Simulation summary

GGA-PBE predicts that ordered WGe0.75Si1.25 (space group Cm) has a D(E) averaged from about 0.4 eV below to about 0.4 eV above EF of 0.177 states/eV per atom. PBE+D3(BJ) predicts that a freestanding sheet of ordered BiSbSe1.5Te1.5 (space group C2/m) (thickness of 2 layers) has a cleaving energy of 0.45 J/m^2. DFT-LDA predicts that a freestanding sheet of SnPt3S8 (tin platinum sulfide) (space group P-3m1) (thickness of 2 layers) has a hole effective mass (harmonic mean over directions) of 0.792 m_0. GGA-PBE predicts that the (100) facet of LaAl4 intermetallic (space group I4/mmm) (film 4.3 angstroms in thickness) has a surface energy σ of 0.99 J/m^2. PBE0@PBE gives the (001) surface of scheelite-type PbWO4 (space group I41/a) (11.9 Å film) an E_vac − E_CBM of 3.20 eV. DFT-LDA gives ordered As2S1.5Se1.5 (space group Cm) (remark: doubtful: it includes the strain energy of another functional's geometry) a formation energy per atom of -0.17 eV atom⁻¹. MACE-MPA-0 (machine-learned potential) predicts that HfTiN (hafnium titanium nitride) (space group Pmn2_1) has an incompressibility of 191 GPa. SevenNet-0 (machine-learned potential) predicts that ordered NiGe0.25Si0.75 (space group Pm) has a G_VRH of 35.43 GPa, an aggregate Young's modulus Y (VRH) of 98.84 GPa and a largest normal-mode wavenumber at the simulation cell's Brillouin-zone center of 348.4 cm-1. HSE06@PBE predicts that a freestanding sheet of InTe (indium telluride) (space group R3m) (1L nanosheet) has an IP of 5.80 eV. GGA-PBEsol gives ordered Rb0.5Na0.5LiO (space group Pmn2_1) a formation energy per atom of -1.43 eV atom⁻¹. GGA-PBEsol predicts that Ba3Al2Si2 (space group Immm) has a cell volume per atom of 30.4 A^3/atom. As measured, it has a volume of 29.86 Å³/atom (diffraction). GGA-PBE predicts that the (010) facet of GaIn2Sb2As (space group Cm) (film 4.5 angstroms in thickness) has an IP of 4.91 eV. r2SCAN+rVV10 predicts that neutral antisite Sb on the Ga sublattice (site 4 of 4) in Ga4Al3Sb7 (gallium aluminum antimonide) (space group R3m) (42-atom cell, μi = μi(pure element)) (remark: doubtful: it includes the strain energy of another functional's geometry) has an E_f of 2.04 eV. HSE06@PBE predicts that the (110) facet of tetragonal GeS2 (space group I-42d) (film 9.8 angstroms in thickness) has an E_vac − E_CBM of 4.29 eV. MACE-MPA-0 (machine-learned potential) gives B2 OsTi (space group Pm-3m) a cell volume per atom of 14.8 A^3/atom. When it is measured, the volume is 14.47 Å³/atom (diffraction). GGA-PBEsol predicts that LiGaSe2 (space group I-42d) has a Debye temperature from elastic wave velocities of 231.2 K. r2SCAN+rVV10 gives a neutral Se monovacancy (site 3 of 3) in ordered W0.25Mo0.75Se0.75S0.75Te0.5 (space group Pm) (24-atom cell, μi = μi(pure element)) (remark: doubtful: it includes the strain energy of another functional's geometry) an E_f of 3.10 eV. DFT-LDA predicts that a neutral Sn monovacancy in a sheet of SnO (tin oxide) (supercell size: 36 atoms, chemical potential limit: O-rich) has an E_f of 0.65 eV. GGA-PBEsol predicts that the (001) facet of TaSb2 (tantalum antimonide) (space group C2/m) (film 14.3 angstroms in thickness) has a work function of 4.75 eV. GGA-PBE gives PtPdCo2 intermetallic (space group Pmmm) a cell volume per atom of 13.4 A^3/atom. optB88-vdW predicts that the (001) surface of IrTe2 (space group C2/m) (9.0 Å film) has a computed bandgap energy of 0.00 eV. Measurements on bulk IrTe2 (C2/m) find a band gap of 0 eV (a metal, no gap). PBE+D3(BJ) gives ordered Zr0.5Ti0.5NI (space group Pmm2) a lattice constant a of 3.627 angstrom, a length of lattice vector b of 4.015 angstrom, a c-axis lattice parameter of 9.137 angstrom, a ρ_calc of 5.253 g/cm3, an average nearest-neighbour interatomic distance of 2.336 angstrom and a mean spacing of neighbouring layers of 9.137 angstrom. rSCAN predicts that the (110) surface of rock-salt LiCl (space group Fm-3m) (16.1 Å film) (remark: doubtful: it includes the strain energy of another functional's geometry) has a surface energy σ of 0.39 J/m^2. PBE+D3(BJ) predicts that a neutral Te monovacancy (site 1 of 4) in ordered In0.25Ga0.75Te (space group P3m1) (32 atoms/cell) has a mean outward relaxation of the nearest neighbours around the defect of -0.368 angstrom and a largest displacement magnitude among host-lattice atoms of 0.382 angstrom. PET-OMAD-S (machine-learned potential) gives a neutral Si vacancy (next to 3 Hf, 9 Si, 1 Ti and 1 W) in Hf2TiWSi8 (space group C222) (24-atom cell, from the pure elements) an E_f of 2.07 eV. PBE+D3(BJ) gives a freestanding sheet of 1T-TiSe2 (1L nanosheet) a cleaving energy of 0.57 J/m^2. RPBE gives the (111) facet of Li3As (lithium arsenide) (space group Pm-3m) (film 4.5 angstroms in thickness) an E_vac − E_CBM of 3.99 eV. GGA-PBE predicts that Mg3SSe2 (space group P3m1) has a computed bandgap energy of 2.59 eV. r²SCAN gives La2NiS4 (lanthanum nickel sulfide) (space group I4/mmm) a D(E) averaged from about 0.2 eV below to about 0.2 eV above EF of 0.595 states/eV per atom, an electron spin polarization in an energy window around EF of -48.03 % and a maximum site-projected spin moment of 0.886 μB. PET-OMat-S (machine-learned potential) gives the (010) surface of Ti3CoPd2Ge3 (space group Amm2) (11.5 Å film) a surface energy σ of 1.79 J/m^2. GGA-PBEsol predicts that the (11-20) facet of TaGe2Sb (space group R3m) (film 5.5 angstroms in thickness) has a work function of 4.43 eV. PBE+D3(BJ) predicts that a freestanding sheet of Ga2InSe2S (space group Cm) (thickness of 2 layers) has a cleaving energy of 0.30 J/m^2.